RPA@PBEsol predicts that FeCo in R-3m, No. 166 (remark: doubtful: it includes the strain energy of another functional's geometry) has a formation energy of 0.09 eV/atom.
r²SCAN gives VCr2AlB4 in Pmmm, No. 47 a bulk modulus of 261 GPa.
SevenNet-l3i5+D3(BJ) (machine-learned potential) gives CuH in P63mc, No. 186 ((0001) in-plane biaxial strain of +2.4%) an energy relative to the unstrained cell of 3.757 meV/atom and a mean in-plane stress, positive in tension of 3.318 GPa.
PET-OMAD-S (machine-learned potential) gives La2PtAs2 in P63/mmc, No. 194 (remark: without LO-TO splitting) a highest zone-center phonon of 206 cm-1.
TPSS gives Mg2Pd6B in Fm-3m (+3% uniaxial strain along [110]) a density of states within about 0.2 eV of the Fermi level of 0.338 states/eV per atom.
PET-MAD-S 1.6 (machine-learned potential) predicts that MoIr3Al2 in P4/mmm, No. 123 has a formation energy of -0.75 eV/atom.
HSE06 gives Ni2Te in Cmcm, No. 63 (with the lattice vectors of Ni2Se) a theoretical band gap of 0.00 eV.
HISS gives ScAuPd4 in F-43m a volume of 16.6 Å³/atom.
PBEsol predicts that PbPtO4 in P2/m, No. 10 (with the lattice vectors of SnPtO4) has a mean distance to the nearest neighbour of 2.000 Å and a mean distance from the Pb site to its 6 nearest neighbours of 2.149 Å.
PBEsol predicts that Ni2AgCu5 in C2/m, No. 12 ((010)-plane biaxial strain: +2%, cell clamped out of plane) (remark: doubtful) has an energy relative to the unstrained cell of 10.68 meV/atom.
HSE06 predicts that NaCuSe in P63/mmc, No. 194 has a theoretical band gap of 1.18 eV.
HSE06+D3 predicts that Bi2OS2 in P4/nmm has a theoretical band gap of 1.34 eV. In experiments on it, the optical gap is 0.99 eV (from a Tauc plot that assumes a direct transition, at an unstated temperature, by diffuse reflectance, on a powder).